DFT results

Within MACE-MPA-0 (machine-learned potential), ordered Ga0.4Al0.6P0.6As0.4 in R3m, no. 160 (+0.75% strain applied along the [0001] axis) is found to have a volume of 21.9 Å³ per atom.

Within GFN1-xTB (tight binding), δ′-dititanium nitride in I41/amd, no. 141 ((001) in-plane biaxial strain of -3%) is found to have a volume of 12.0 Å³ per atom. In the lab, unstrained Ti2N (I41/amd) shows a volume of 12.58 Å³/atom (diffraction).